Formula; Symmetry; System; Method; Remark; Result; lab value
Sc5AsTe5; C2/m; Lu dopant on a Sc site (site 3 of 3), 1 in 20; DFT (PBEsol); -; density of states within about 0.4 eV of the Fermi energy 0.369 states/eV per atom; -
BaPdSn; P213; neutral vacant Pd site, 24-atom cell, from the pure elements; r2SCAN+SOC; doubtful: it includes the strain energy of another functional's geometry; energy of formation 1.4 eV; -
K2NaLi3Ni2O4; C222; -; HISS; doubtful: the cell and its end members may not have kept one structure; mixing energy relative to KNa2NiO2 and KLi2NiO2 in the I4/mmm structure 13.42 meV atom⁻¹; -
ScCuGe; P-62m; In substituting for Ge (next to 6 Cu and 3 Sc), 16.7% In; LAK; -; density of states within about 0.4 eV of the Fermi energy 0.296 states/eV per atom; -
Zr3TaSi2(110) slab; Fmm2; 9.0 Å film; rMS-RPBEl; -; density of states within about 0.2 eV of the Fermi energy 0.801 states/eV per atom; -
RhNi4(110) slab; I4/m; 7.9 Å film; PBEsol+DMFT; -; calculated energy gap 0.0 eV; -
RuGaO4; -; (001) film, about 8 Å thick ({101} on the underlying tetragonal axes); DFT (PBEsol); -; "a-axis lattice constant 4.496 Å; cell length b 5.433 Å; mean distance to the closest neighbouring atom 1.859 Å; thickness d from the bottommost to the topmost atom 6.613 Å"; -
Ca4Cu2S5O; C2/m; -; MACE-MPA-0 (machine-learned potential); -; cell volume per atom 20 Å³ per atom; -
K2MnH6; Fm-3m; -; MS0; -; electron effective mass m* 2.52 m_e; -
Cd6SSe5; P31m; -; r2SCAN meta-GGA; -; "calculated widest DOS gap near the Fermi level EF 1.170 eV; calculated HOMO-LUMO gap 1.170 eV"; -
In5Ga2As3Sb4; Cm; Zn substituting for Ga (next to 1 As and 3 Sb), 1 in 6; r2SCAN meta-GGA; doubtful; substitution energy E_sub 0.4 eV; -
damiaoite (PtIn2); -; Fe dopant on an In site, 1 in 16; TM; doubtful; net spin magnetic moment per cell 2.77 Bohr magnetons; -
LaBiO2Te(100) slab; I4mm; 6.1 Å film; r2SCAN meta-GGA; -; calculated minimum direct band gap 0.406 eV; -
Ni(0001) slab; R-3m; 12.0 Å film; BEEF-vdW; -; "density of states within about 0.2 eV of the Fermi energy 1.795 states/eV per atom; spin polarisation near the Fermi level -82.40 %; highest spin moment of any atom 0.679 Bohr magnetons"; -
alpha-Ti; P63/mmc; -; MEAM (force field); -; cell volume per atom 18 Å³ per atom; volume 17.64 Å³/atom (diffraction)
Ni3Fe2Pt; P1; -; r2SCAN meta-GGA; -; "a-axis lattice constant 3.608 Å; cell length b 4.460 Å; c-axis lattice parameter 5.167 Å; density 11.21 g/cm^3; mean distance to the closest neighbouring atom 2.495 Å; avg. distance from Pt to its 12 NNs 2.587 Å"; -
Pt4SSe6Te; P1; As substituting for S, 1 in 4; r2SCAN+rVV10; -; density of states within about 0.4 eV of the Fermi energy 0.208 states/eV per atom; -
Sn2Si5; P1; B dopant on a Si site (site 10 of 10), 1 in 20; DFT (PBEsol); -; density of states within about 0.4 eV of the Fermi energy 0.112 states/eV per atom; -
KNaTa2O6; P4/mmm; -; r2SCAN meta-GGA; -; calculated energy gap 2.7 eV; -
WO2Cl2; Cc; -; r2SCAN+rVV10; -; electron effective mass m* 0.76 m_e; -
Ba2ZnS3; Pnma; neutral vacant Ba site (10-fold site), 48-atom cell, from the pure elements; GAM; doubtful: it includes the strain energy of another functional's geometry; energy of formation 6.2 eV; -
Zr6NiGa2; P-62m; neutral Ga interstitial, 27-atom cell, from the pure elements; MACE-MPA-0 (machine-learned potential); -; energy of formation 1.1 eV; -
BaVAsO6; P312; (11-20) surface, 7.5 Å film; HLE16; -; E_vac − E_CBM 7.1 eV; -
BaPdGa6; P4/mmm; Li dopant on a Pd site, 1 in 4; HSE06 hybrid DFT; -; density of states within about 0.4 eV of the Fermi energy 0.256 states/eV per atom; -